DFT results

Task: estimate the MACE-MPA-0 (machine-learned potential) result for orthorhombic HfPd5 (Cmmm).
Answer: volume 16.1 A^3/atom

Task: estimate the r²SCAN+D3(BJ)-ATM result for tetragonal In6N8SiZn (P-42m).
Answer: volume 14.1 A^3/atom

Q: What does LDA give for monoclinic Pb2S3Tl2 (C2/m)?
A: The volume is 26.0 A^3/atom.

Q: What does PET-OMat-S (machine-learned potential) give for tetragonal ordered PbS0.5Se0.5 (I-42d)?
A: The volume is 38.5 A^3/atom.

Task: estimate the r²SCAN+SOC result for monoclinic InPdPt (C2/m).
Answer: volume 16.6 A^3/atom

Task: estimate the BEEF-vdW result for RbLiBr2 (R-3m).
Answer: volume 31.3 A^3/atom
When RbLiBr2 (Cmcm) is measured, the volume is 31.56 Å³/atom (diffraction).

Task: estimate the MACE-MPA-0+D3(BJ) (machine-learned potential) result for stannite Cu2GeS4Zn.
Answer: volume 18.4 A^3/atom

Q: What does r²SCAN give for orthorhombic HNSr (Cmcm)?
A: The volume is 15.0 A^3/atom.

Task: estimate the OFR2 result for RbP3 (I4/mcm).
Answer: volume 32.0 A^3/atom

Q: What does r²SCAN give for trigonal CsF6GeLi (P312) (+3% biaxial strain in the (0001) plane)?
A: The volume is 17.4 A^3/atom.

Task: estimate the PET-OMat-S (machine-learned potential) result for hexagonal CN4Nb3Ti2 (P-6m2).
Answer: volume 10.8 A^3/atom

Q: What does MACE-MPA-0 (machine-learned potential) give for orthorhombic Al2Au2HfZr (Amm2) (remark: doubtful: it relaxed to a cell whose proportions differ from the given one's by over 8%)?
A: The volume is 18.5 A^3/atom.

Task: estimate the N12 result for tetragonal InNb5 (P4/mmm).
Answer: volume 18.2 A^3/atom

Q: What does r²SCAN+rVV10 give for monoclinic Pt2Se4Te2V (C2/m)?
A: The volume is 22.7 A^3/atom.

Q: What does LDA give for SbSe (P-3m1)?
A: The volume is 26.1 A^3/atom.

Q: What does r²SCAN give for orthorhombic GaNi2Y2 (Immm)?
A: The volume is 18.4 A^3/atom.